DFT results

- PbSnSSe (P2/m), +1.6% biaxial strain in the (010) plane: DFT (PBEsol) lowest optical phonon at the zone centre (negative if imaginary) -68.73 cm⁻¹
- Ni2CuSn (I4/mmm), -2% biaxial strain in the (001) plane: r2SCAN meta-GGA lattice constant a 3.780 Å, lattice constant c 7.159 Å, density 9.727 g/cm³, mean distance to the nearest neighbour 2.603 Å, shortest distance from Cu to its first shell of neighbours 2.603 Å, longest distance from Cu to its first shell of neighbours 2.673 Å
- ordered In0.2Ga0.2Al0.6N (R3m), +1.5% biaxial strain in the (0001) plane: PET-OMAD-S (machine-learned potential) energy relative to the unstrained cell 6.141 meV/atom, mean in-plane stress, positive in tension 5.518 GPa
- CuSi2P3 (Imm2), at 9 GPa: r2SCAN meta-GGA lowest optical phonon at the zone centre (negative if imaginary) 82.28 cm⁻¹, mean lattice thermal conductivity at 300 K 35.76 W/(m K), mean lattice thermal conductivity at 300 K with a single isotope of each element 36.42 W/(m K)
- ordered Al0.25In0.75OCl (Fmm2): rVV10 bulk modulus 39 GPa
- chalcopyrite CdSnP2, +6.75% shear strain between [001] and [100]: MACE-MPA-0 (machine-learned potential) energy relative to the unstrained cell 10.29 meV/atom, shear stress 1.866 GPa
- rutile GeO2: OFR2 calculated smallest direct gap 1.653 eV [expt.: band gap 4.68 eV (rutile, 10 K, optical absorption)]
- CaMnCr4Se8 (F-43m), +0.5% uniaxial strain along [111]: DFT (PBEsol) volume 22.1 Å³ per atom
- ZrSiN2O (Cc): DFT (PBEsol) static dielectric constant 9.2
- ordered Mg0.25Cd0.75S0.75Se0.25 (P3m1), at 3 GPa: HSE06 hybrid DFT calculated band gap 2.10 eV
- D03 Fe3Ge, +2.4% uniaxial strain along [111]: r2SCAN meta-GGA lattice constant a 5.777 Å, density 8.279 g/cm³, mean distance to the nearest neighbour 2.484 Å, shortest distance from Fe to its first shell of neighbours 2.484 Å, longest distance from Fe to its first shell of neighbours 2.554 Å, mean transverse strain -0.571 % [expt.: Fe3Ge (Fm-3m): a = 5.77 Å (nanostructure, HAADF-STEM)]
- MoPt3Cu2 (P4/mmm): optB88-vdW volume 14.4 Å³ per atom